With PBEsol, we obtain for half-Heusler TiNiSn (space group F-43m) an a of 5.870 angstrom, a density ρ of 7.399 g/cm3 and an average nearest-neighbour interatomic distance of 2.542 angstrom. Experimentally, it has a = 5.93 Å (half-Heusler, powder) and a density of 7.14 g/cm³ (AgAsMg type, powder, X-ray density).
Calculations on Zr3Si3N8 (space group Pm) with LDA yield a theoretical bandgap energy of 1.80 eV.
Calculations on TaVO5 (space group Cmcm) with PBEsol yield an E_form of -2.48 eV/atom.
Calculations on PbMgSeTe (space group R3m) with PBE yield a B_0 of 45 GPa.
With PET-OMat-S (machine-learned potential), we obtain for TiPtNi2Si4 (space group Pm) (remark: doubtful: it relaxed to a cell whose proportions differ from the given one's by over 8%) a B_0 of 148 GPa.
With r2SCAN, we obtain for Ti3Pb (space group P6_3/mmc) an a of 5.955 angstrom, a cell parameter along the c axis of 4.802 angstrom, a density ρ of 7.899 g/cm3, an average nearest-neighbour interatomic distance of 2.914 angstrom, a distance from titanium to the closest atom in its first coordination shell of 2.892 angstrom and a distance from titanium to the furthest atom in its first coordination sphere of 3.063 angstrom.
With PBEsol, we obtain for ordered Al0.75Ga0.25As (space group P-43m) (-2.25% (111) biaxial strain, out-of-plane dimension fixed) (remark: doubtful) an average electronic part of the relative permittivity of 10.21.
Calculations on WCrO6 (space group P4/mmm) (at p = 3 GPa) with PBE (remark: doubtful) yield a volume per atom of 12.7 A^3/atom.
With PBE, we obtain for Re3N2S3 (space group P-62m) a near-Fermi-level density of states (DOS, window half-width ≈ 0.2 eV) of 0.646 states/eV per atom.
Calculations on a freestanding sheet of ordered Cd0.5Zn0.5Cl2 (under an in-plane biaxial strain of +2.4%) with MACE-MPA-0 (machine-learned potential) (remark: without LO-TO splitting) yield a highest phonon wavenumber at q = 0 (without LO–TO splitting) of 222 cm⁻¹.
Calculations on Cr3Ge (space group Cmmm) with LDA (remark: doubtful: it includes the strain energy of another functional's geometry) yield an energy relative to the Pm-3m phase of 54.49 meV per atom.
With LDA, we obtain for Cs2TeSe2 (space group Cmc2_1) (uniaxial strain ∥ [010]: +1.6%, transverse dimensions constant) an electron band mass of 0.55 m_0.